* Pd3RuPt2Si3 in Amm2, orthorhombic: vdW-DF-C09 calculated energy gap 0.00 eV
* ilmenite NaBiO3 in R-3, (11-20) surface, 8.4 Å film: r²SCAN ionisation energy 7.19 eV
* (100) WMo2 surface in Fmmm, orthorhombic, 4.7 Å film: WC (remark: doubtful: it includes the strain energy of another functional's geometry) surface energy per unit area 4.07 J/m2
* (110) chalcopyrite CdGeAs2 surface in I-42d, tetragonal, 4.3 Å film: PW91 (remark: doubtful: it includes the strain energy of another functional's geometry) surface energy per unit area 0.45 J/m2
* (001) B1 CdO surface, 11.8 Å film: PBEsol surface energy per unit area 0.68 J/m2 [experimental value: CdO (Fm-3m): mean surface energy 0.5 J/m² (rough surface enthalpy from heat of dissolution of powder, heat of solution calorimetry)]
* zinc-blende TiC in F-43m, (110) surface, 8.3 Å film: HSE06 (remark: doubtful: the step to a band edge, which was taken from another method's bands, may not hold here) calculated lowest direct band-gap energy E_dir 0.908 eV
* ZrNiSn in I-4m2, tetragonal, Al_Sn, under -1% of biaxial strain in the (001) plane, 1 in 8: PBEsol calculated max. energy gap near EF 0.528 eV, calculated HOMO-LUMO gap 0.000 eV [experimental value: undoped ZrNiSn (half-Heusler, F-43m): band gap 0.5 eV (single crystal, angle-resolved photoemission spectroscopy)]
* (10-10) hcp Cd surface, 10.2 Å film: r2SCAN+rVV10 WF 4.28 eV [experimental value: Cd (P63/mmc): work function 4.04 eV (approximate, photoelectric threshold)]
* Fe3C, (100) slab, about 8 Å thick, with Co for the outermost Fe: PBE average DOS within approximately ±0.2 eV of the Fermi level 0.896 states/eV per atom, spin polarization around the Fermi energy -37.86 %, maximum atom-resolved spin moment 2.631 Bohr magnetons
* (11-20) ordered CdSe0.5Te0.5 surface in R3m, rhombohedral, 4.5 Å film: HSE06@PBE calculated lowest direct band-gap energy E_dir 2.654 eV
* HfTiSe2Te2 in Pm, monoclinic, two-dimensional structure, 2 layers: r2SCAN+rVV10 average DOS within approximately ±0.2 eV of the Fermi level 0.267 states/eV per atom
* InAl2P3 in P3m1, sheet, 1 layer: PET-OMat-S (machine-learned potential) (remark: doubtful: it includes the strain energy of another functional's geometry) ΔHf 0.13 eV per atom
* (100) Ba5P4 surface in Pnma, orthorhombic, 8.3 Å film: PBEsol mean nearest-neighbour distance 2.917 angstrom, film thickness (nucleus to nucleus) 6.492 angstrom, shortest interatomic distance 2.254 angstrom
* LaScBiAlO6 in R3: PBE polycrystalline shear modulus in the Voigt-Reuss-Hill approximation 51.92 GPa, polycrystalline Young's modulus (Hill) 136.8 GPa, Γ-point frequency of the computational cell's topmost phonon branch 594.9 cm⁻¹, enthalpy of mixing ΔH_mix from the R-3 end members La2BiAlO6 and Sc2BiAlO6 21.85 meV per atom, isotropic Poisson ratio (VRH) 0.317, longitudinal wave speed cL in a polycrystal 5.503 km s⁻¹
* Ti2NbVO8 in C222, orthorhombic: PBE (remark: doubtful: it includes the strain energy of another functional's geometry) enthalpy of mixing ΔH_mix from the P21 end members TiVO4 and TiNbO4 -40.31 meV per atom
* (100) Sr2ZrTiO6 surface in I4/m, tetragonal, 8.5 Å film: PBE mean nearest-neighbour distance 2.060 angstrom, film thickness (nucleus to nucleus) 7.729 angstrom, shortest interatomic distance 1.769 angstrom
* In2NAs in R3m, rhombohedral, Sn_In (3-fold site), 7.14% Sn: PBEsol cell length a 3.878 angstrom, c 19.73 angstrom, average nearest-neighbor distance at the 3-coordinate dopant site 2.359 angstrom, atomic volume change ΔΩ/Ω0 0.657 %
* ZnSnO3 in Ibam, orthorhombic: PBE ρ 4.336 g cm⁻³, mean nearest-neighbour distance 1.970 angstrom, cell length a 10.44 angstrom, unit cell dimension b 11.35 angstrom, c 5.998 angstrom, mean Sn–neighbor distance (4 nearest neighbors) 1.962 angstrom
* Hg2Zn8SeS5Te4 in R3m, rhombohedral: PBEsol (remark: doubtful: the cell and its end members may not have kept one structure) enthalpy of mixing ΔH_mix from the R3m end members HgZn4Se3Te2 and HgZn4S3Te2 2.557 meV per atom
* RhSb2Se8 in P-1, triclinic: PBE ΔHf -0.12 eV per atom
* Mg3Se2S in Cmc21, orthorhombic: MACE-MPA-0 (machine-learned potential) polycrystalline shear modulus in the Voigt-Reuss-Hill approximation 17.20 GPa, polycrystalline Young's modulus (Hill) 46.14 GPa, Γ-point frequency of the computational cell's topmost phonon branch 311.6 cm⁻¹, isotropic Poisson ratio (VRH) 0.341, longitudinal wave speed cL in a polycrystal 5.037 km s⁻¹, transverse elastic wave velocity in the polycrystal 2.473 km s⁻¹
* Ba3SrZr4O12 in Pm: rigid-ion Morse (force field) (remark: doubtful) polycrystalline shear modulus in the Voigt-Reuss-Hill approximation 102.9 GPa, polycrystalline Young's modulus (Hill) 259.5 GPa, Γ-point frequency of the computational cell's topmost phonon branch 942.7 cm⁻¹, enthalpy of mixing ΔH_mix from the Pnma end members SrZrO3 and BaZrO3 5.554 meV per atom, isotropic Poisson ratio (VRH) 0.261, longitudinal wave speed cL in a polycrystal 7.293 km s⁻¹
* (010) PtNiGeSi surface in P21/m, monoclinic, 3.6 Å film: r²SCAN surface energy per unit area 1.14 J/m2
* InAs in Imm2, orthorhombic, In_As^0, under +2.25% of biaxial strain in the (110) plane, 32-atom cell, As-rich: r2SCAN+rVV10 (remark: doubtful) energy of formation 2.60 eV